Compound; Space group; Theory; Percentage of the positive CTE contribution offset by negative-Grüneisen modes at 300 K (r2SCAN) [%]; Direction-averaged CLTE at 300 K (full QHA with r2SCAN) [ppm/K]; measured
thortveitite (Sc2Si2O7); C2/m; r²SCAN; 28; 2.6; linear thermal expansion coefficient = 5.4 10⁻⁶/K (polycrystal, 295 to 1523 K, dilatometry up to 1250 °C)